crystal & symmetry & case & theory & remark & result & experiment \\
\hline
rhombohedral CrF$_3$ & R-3c & - & r2SCAN & - & length of lattice vector a 4.894 Å; cell length c 13.30 Å & a = 4.98, c = 13.22 Å (trigonal) \\
cubic S(11-20) & Pm-3m & slab thickness = 8.9 Å & PBEsol+D3(BJ) & - & electronic density of states near the Fermi level (within about 0.2 eV) 0.494 states/eV per atom & - \\
orthorhombic TiSnS$_4$ & Imma & - & PET-OMat-S (machine-learned potential) & - & frequency of the lowest Γ-point optical mode (negative values denote imaginary frequencies) -121.7 cm⁻¹ & - \\
trigonal LiInTe$_2$ & P3m1 & neutral Te monovacancy (next to 1 In and 3 Li), 36 atoms/cell & PBE0 & - & calculated largest spacing between adjacent energy levels near the Fermi level 1.833 eV; calculated HOMO-LUMO gap 1.833 eV & undoped LiInTe2 (tetragonal, I-42d): band gap = 1.5 eV (direct) \\
TaNi3 & Pmmn & (100) surface, 4.2 Å film & PBE & doubtful & electronic density of states near the Fermi level (within about 0.2 eV) 0.757 states/eV per atom & - \\
B2 CoFe(110) & - & slab thickness = 6.0 Å & r2SCAN & doubtful: it includes the strain energy of another functional's geometry & surface formation energy 2.7 J/m^2 & - \\
MgLu2Ga & Fm-3m & (110) surface, 7.5 Å film & SevenNet-0 (machine-learned potential) & - & surface formation energy 0.7 J/m^2 & - \\
tetragonal LiInO$_2$(001) & - & slab thickness = 7.1 Å & PBE+D3(BJ) & - & ionization potential (IP) 5.3 eV & - \\
monoclinic Hg$_3$Sb$_2$S$_2$Cl$_8$ & C2/m & - & PBEsol+D3(BJ) & doubtful: it includes the strain energy of another functional's geometry & ΔE$_f$ -0.8 eV atom⁻¹ & - \\
rhombohedral ordered Sc$_{0.75}$Al$_{0.25}$N(11-20) & R-3m & slab thickness = 6.3 Å & PW91 & - & ionization potential (IP) 3.5 eV & - \\
SnPtTe$_4$ & - & (110)-oriented film, thickness ≈ 11 Å, indexed as {100} in the underlying cubic cell, Hf substituted for the outermost Pt & PBEsol & - & ionization potential (IP) 4.9 eV & - \\
rhombohedral ordered Ge$_{0.875}$Si$_{0.125}$ & R3 & - & PBE & doubtful & electronic density of states near the Fermi level (within about 0.4 eV) 0.177 states/eV per atom & - \\
6R-CaSi$_2$(11-20) & R-3m & slab thickness = 5.8 Å & PBE & - & surface formation energy 0.8 J/m^2 & - \\
MnCoCuAl & P4mm & - & SevenNet-l3i5 (machine-learned potential) & not the ground state & frequency of the lowest Γ-point optical mode (negative values denote imaginary frequencies) 164.5 cm⁻¹ & - \\
trigonal Te & P3121 & (0001) surface, 9.9 Å film & HSE06 & - & E$_{vac}$ − E$_F$ 4.7 eV & Te (P3121): work function = 4.8 eV (approximate value) \\
rhombohedral Ta$_2$C(11-20) & R-3m & slab thickness = 6.2 Å & PBE & - & electronic density of states near the Fermi level (within about 0.2 eV) 0.873 states/eV per atom & - \\
δ-GaSe & P6$_3$mc & - & rev-vdW-DF2 & - & length of lattice vector a 3.791 Å; cell length c 32.08 Å & a = 3.755, c = 31.99 Å (δ, single crystal, X-ray diffraction) \\
rhombohedral RuNi & R-3m & neutral Ni-on-Ru antisite, supercell size: 32 atoms, chemical potential limit: Ru-rich & vdW-DF-cx & doubtful: it includes the strain energy of another functional's geometry & formation energy E$_f$ -0.6 eV & - \\
tetrataenite (NiFe) & - & (110) facet, slab thickness = 3.5 Å & PBEsol & - & mean nearest-neighbour distance 2.393 Å; vertical distance between the film's topmost and bottommost nuclei 1.694 Å; minimum nearest-neighbour distance 2.373 Å & - \\
orthorhombic In$_3$P$_2$Sb(010) & Imm2 & slab thickness = 19.4 Å & PBEsol & - & surface formation energy 0.7 J/m^2 & - \\
Li2ClI & R-3m & (11-20) surface, 10.0 Å film & r2SCAN & - & calculated band-gap energy 4.2 eV & - \\
body-centered tetragonal ZnO & - & - & PET-OMAD-S (machine-learned potential) & - & mean atomic volume 12 A^3/atom & ZnO (P63mc): volume = 11.90 Å³/atom (293 K, diffraction) \\
ZrCl3 & P63/mcm & - & PBE & doubtful & electronic density of states near the Fermi level (within about 0.4 eV) 0.318 states/eV per atom & - \\
δ-Ni$_2$Si & - & - & SevenNet-0 (machine-learned potential) & - & mean atomic volume 11 A^3/atom & volume = 10.92 Å³/atom (diffraction) \\
hexagonal WSTe & P-6m2 & - & PBE+D3(BJ) & - & length of lattice vector a 3.312 Å; cell length c 12.97 Å & - \\
trigonal ordered In$_{0.5}$Ga$_{0.5}$S$_{0.5}$Se$_{0.5}$ & P3m1 & - & LDA & - & reciprocal of the direction-averaged inverse hole effective mass 0.194 m₀ & - \\
MoSeTe & P63mc & sheet, 4 layers & rVV10 & - & cleavage energy E$_{cl}$ 0.6 J/m^2 & - \\
O1-NiO$_2$ & P-3m1 & - & rev-vdW-DF2 & - & length of lattice vector a 2.812 Å; theoretical density 5.107 g/cm³; mean nearest-neighbour distance 1.877 Å; average layer-to-layer distance 4.307 Å & - \\
tetragonal BaCdSbF(100) & P4/nmm & slab thickness = 6.8 Å & PBEsol & - & ionization potential (IP) 3.2 eV & - \\
alpha-LiIO$_3$(10-10) & - & slab thickness = 9.4 Å & PBEsol & - & mean nearest-neighbour distance 1.862 Å; vertical distance between the film's topmost and bottommost nuclei 9.582 Å; minimum nearest-neighbour distance 1.805 Å & - \\
rhombohedral Ni$_3$S$_2$(10-11) & - & slab thickness = 12.2 Å & PET-OMat-S (machine-learned potential) & - & surface formation energy 0.7 J/m^2 & - \\
orthorhombic NiCu$_2$ & Immm & neutral Ni monovacancy, 27 atoms/cell & PBEsol & doubtful & electronic density of states near the Fermi level (within about 0.4 eV) 0.776 states/eV per atom & - \\